compound & space group & system & method & remark & result & measured \\
\hline
Ba$_{3}$ScCo$_{2}$O$_{9}$ & P$\bar{3}$m1, No. 164 & - & PBEsol & - & density of states within about 0.4 eV of the Fermi level 0.579 states/eV per atom; spin polarisation near the Fermi level -57.11 %; largest spin moment on one atom 1.057 μB & - \\
WIr & Cmmm & - & HSE06 & - & density of states within about 0.2 eV of the Fermi level 0.537 states/eV per atom; mean Fermi velocity 4.836 10⁵ m/s & - \\
Lu$_{3}$NbO$_{7}$ & Pnma, No. 62 & using the La$_{3}$NbO$_{7}$ cell parameters & PBEsol & - & mean distance from the Lu site to its first shell of neighbours 2.459 Å & - \\
Ba$_{2}$LuRuO$_{6}$ & P4/mmm, No. 123 & - & vdW-DF2 & - & density of states within about 0.2 eV of the Fermi level 0.408 states/eV per atom; largest spin moment on one atom 1.634 μB & Ba2LuRuO6 (Fm-3m): ordered moment = 2.06 μB (powder, for Ru, neutron diffraction) \\
La$_{2}$P$_{4}$O$_{8}$BrCl & I4/mmm, No. 139 & - & MACE-MPA-0 (machine-learned potential) & without LO-TO splitting & highest zone-center phonon frequency 547 cm⁻¹ & - \\
C$_{4}$HN$_{5}$ & P2$_{1}$/c, No. 14 & at p = 6 GPa & r2SCAN+D3(BJ)-ATM & - & volume 9.9 Å³ per atom & C4HN5 (P21/c) at ambient pressure: volume = 12.72 Å³/atom (200 K, diffraction) \\
Pd$_{6}$Cu & R$\bar{3}$, No. 148 & - & EAM (force field) & - & elastic constant C44 43.38 GPa; Poisson's ratio (Hill average) 0.377; longitudinal speed of sound in a polycrystal 4.692 km/s; transverse speed of sound in a polycrystal 2.082 km/s; elastic Debye temperature 287.7 K & - \\
Ge$_{3}$Si$_{3}$C$_{2}$ & Pm, No. 6 & +1.5% (001) biaxial strain, out-of-plane dimension fixed & PET-MAD-S 1.6 (machine-learned potential) & - & energy relative to the unstrained cell 6.153 meV/atom; mean in-plane stress, positive in tension 3.921 GPa & - \\
Mo3Co2NiSi3 & P3m1 & -2% uniaxial strain along [1-100] & PET-OMat-S (machine-learned potential) & - & volume 14.3 Å³ per atom & - \\
Ni6InSn2 & C2/m & - & PBEsol & - & formation energy -0.07 eV per atom & - \\
AgCu2I4 & P-42m & -1% biaxial strain in the (110) plane & PBEsol+D3(BJ) & - & density of states within about 0.2 eV of the Fermi level 0.806 states/eV per atom & - \\
WCo$_{3}$Si$_{5}$ & I$\bar{4}$m2, No. 119 & +0.8% isotropic strain within the (001) plane & r2SCAN+rVV10 & - & volume 13.2 Å³ per atom & - \\